At the DFT (PBEsol) level, cubic cesium antimonide shows a CBM effective mass of 0.14 m_e.
According to WC, AlInP$_2$ [No. 115] (-1.5% equibiaxial strain in (001), other strain components zero) has a calculated band gap of 1.4 eV. In experiments on In0.5Al0.5P (zincblende random alloy, F-43m), the smallest direct gap is 2.6 eV (film, low-temperature optical absorption).
At the AM05 level, CaO$_6$Sn$_2$Sr [No. 123] (pressure: 6 GPa) shows a CBM effective mass of 0.20 m_e.
According to HSE06@PBE, Ge$_5$Si$_9$ [No. 8] (under +1.2% shear between [001] and [010]) has a calculated band gap of 1.0 eV.
At the PET-OMat-S (machine-learned potential) level, Co$_7$Nb$_3$W$_3$ [No. 160] shows a heat of formation of -0.1 eV/atom.
According to PBE0, manganese phosphorus trisulfide (MnPS$_3$) [No. 12] (+2% equibiaxial strain in (001)) has a calculated minimum direct band gap of 3.556 eV and a highest spin magnetic moment among all atomic sites of 4.427 μB. In the lab, unstrained MnPS3 (monoclinic layered, antiferromagnetic, C2/m) shows an ordered moment of 4.43 μB (for Mn, neutron powder diffraction). In the lab, unstrained MnPS3 (C2/m) shows a band gap of 3.0 eV.
At the PET-OMAD-S (machine-learned potential) level, AgAuIn [No. 160] shows a mean atomic volume of 19 Å^3/atom.
At the DFT (PBE) level, BInP$_2$ [No. 160] (-1.5% equibiaxial strain in (10$\bar{1}$0)) shows a DOS near E$_F$ (about ±0.2 eV) of 0.068 states/eV per atom, a strain energy of 4.920 meV atom⁻¹ and an average in-plane normal stress (+ tensile, − compressive) of -2.775 GPa.
At the DFT-LDA level, CdSc2O4 [Fd-3m] shows a CBM effective mass of 0.34 m_e.
At the r2SCAN meta-GGA level, Ag$_3$Ni$_3$Sn$_2$ [No. 160] shows a DOS near E$_F$ (about ±0.2 eV) of 0.517 states/eV per atom.
At the HSE06 hybrid DFT level, Ge2V2O5 [P-3m1] shows a net spin moment of 0.3 μB/atom.
At the SevenNet-l3i5 (machine-learned potential) level, α-iron shows a bulk modulus of 103 GPa. Measurements on it find a bulk modulus of 172 GPa (α, 293 K).
At the PET-OMat-S (machine-learned potential) level, Cu8O2SeS [F-43m] (-3% biaxial strain in the (001) plane, other dimensions held) shows a strain energy of 15.60 meV atom⁻¹ and an average in-plane normal stress (+ tensile, − compressive) of -5.361 GPa.
At the MACE-MPA-0 (machine-learned potential) level, RuIrCu6Al8 [Cmmm] (+1% uniaxial strain along [100], other dimensions held) shows a strain energy of 0.754 meV atom⁻¹ and a uniaxial normal stress (compression negative) of 1.789 GPa.
At the PET-OMat-S (machine-learned potential) level, TaTi4N5 [P-6m2] shows a mean atomic volume of 10 Å^3/atom.
At the PBE0+D3(BJ)-ATM level, anatase titanium dioxide [No. 141] shows a calculated band gap of 4.4 eV. Measurements on it find a band gap of 3.3 eV (anatase, powder, UV-vis diffuse reflectance).
At the MACE-MPA-0+D3(BJ) (machine-learned potential) level, rutile SnO2 [P42/mnm] (+1.5% shear strain between [100] and [001]) (remark: without LO-TO splitting) shows a top zone-centre optical mode of 727 cm^-1. When unstrained SnO2 (rutile, P42/mnm) is measured, the highest zone-centre phonon is 782 cm⁻¹ (single crystal, B2g).
At the optB88-vdW level, Al$_2$Ni [No. 164] (-1.6% strain applied along the [0001] axis) shows a calculated band gap of 0.0 eV.
According to SevenNet-0 (machine-learned potential), InAlAsSb [P3m1] (+0.75% biaxial strain in the (10-10) plane) (remark: without LO-TO splitting) has a top zone-centre optical mode of 296 cm^-1.
At the HSEsol level, Al$_2$GaN$_4$Y [No. 156] (-3% strain applied along the [0001] axis) shows a calculated band gap of 3.1 eV.
According to PET-OMat-S (machine-learned potential), bcc iridium has an energy relative to fcc of 650.1 meV atom⁻¹.
At the PBE+D3(BJ) level, gold(I) bromide (AuBr) [No. 138] (-2.25% strain applied along the [100] axis) shows a lattice constant c of 12.49 angstrom, a D$_{calc}$ of 8.480 g/cm³, an average distance from each atom to its closest neighbor of 2.495 angstrom, a minimum first-shell coordination distance d$_{min}$ of Br of 2.495 angstrom, a d$_{max}$ from Br to its first coordination shell of 2.495 angstrom and a ⟨ε$_⊥$⟩ of 0.932 %. Experiment gives unstrained AuBr (P42/ncm) a = 4.296, c = 12.146 Å (diffraction). Experiment gives unstrained AuBr (tetragonal) a density of 8.2 g/cm³ (298 K).
According to r2SCAN+D4, rock-salt silver chloride [No. 225] ([001] axis strained by +3%, remaining dimensions unchanged) has a calculated minimum direct band gap of 3.532 eV. As measured, unstrained AgCl (Fm-3m) has a smallest direct gap of 5.1 eV (roughly, at an unstated temperature, from the absorption edge).
According to DFT (PBEsol), AlGa$_2$N$_3$ [No. 15] (constrained to the Sc$_2$AlN$_3$ lattice) (remark: doubtful) has a harmonic mean of the directional hole effective masses of 0.687 m_e.